Simulation summary

| Compound | Space group | System | Method | Result | experiment |
|---|---|---|---|---|---|
| Ni3O8 | R-3, rhombohedral | - | HSE06 | largest spin moment on one atom 1.472 μB | - |
| CaMnCl4 | P2/m | - | MGGAC | largest spin moment on one atom 4.599 μB | - |
| GdSH | P4/nmm, tetragonal | - | r2SCAN+SOC | largest spin moment on one atom 6.739 μB; largest orbital moment on one atom, in size 0.005 μB | - |
| CdCoAl4O8 | F-43m | - | revTPSS | largest spin moment on one atom 2.580 μB | - |
| Am2O2BrCl | P4mm, tetragonal | +1% biaxial strain in the (100) plane | PBEsol | largest spin moment on one atom 6.028 μB; energy relative to the unstrained cell 0.915 meV/atom; mean in-plane stress, positive in tension 0.991 GPa | - |
| FeCu3C6N6 | P-31m | -1.5% biaxial strain in the (11-20) plane | HSE06 | largest spin moment on one atom 0.944 μB | - |
| SrMnSb2 | P4/nmm, tetragonal | - | LDA | largest spin moment on one atom 3.546 μB | SrMnSb2 (orthorhombic Pnma): ordered moment 4 μB (single crystal, for Mn, 80 K, single-crystal neutron diffraction) |
| Ca3CoNb2O9 | P-3m1 | - | HSE06 | largest spin moment on one atom 2.703 μB | - |
| Li2InNiF8 | Cmmm, orthorhombic | - | PBEsol+SOC | largest spin moment on one atom 0.794 μB; largest orbital moment on one atom, in size 0.042 μB | - |
| CsScMnCl6 | P312 | on the lattice of CsScMnBr6 | PBEsol | largest spin moment on one atom 4.444 μB | - |
| CdSrCrSnO6 | F-43m, cubic | - | r2SCAN+SOC | largest spin moment on one atom 2.071 μB; largest orbital moment on one atom, in size 0.042 μB | - |
| CuMnGaS3 | P1 | spins 90° spiral | HSE06 | largest spin moment on one atom 4.410 μB; energy relative to the parallel start -2.423 meV per Mn atom | - |
| RbFeCl3 | Pm-3m, cubic | - | SCAN+rVV10 | largest spin moment on one atom 3.491 μB | RbFeCl3 (P63/mmc): ordered moment 2 μB (for Fe, 1.6 K, neutron powder diffraction) |
| CaTiH5 | Imma | - | HISS | largest spin moment on one atom 0.652 μB | - |
| CdMnS2 | Cm, monoclinic | -0.5% biaxial strain in the (100) plane | SCAN | largest spin moment on one atom 4.291 μB | - |
| MgMnMo2O8 | P2, monoclinic | +1% biaxial strain in the (010) plane | PBEsol+U | largest spin moment on one atom 4.561 μB | - |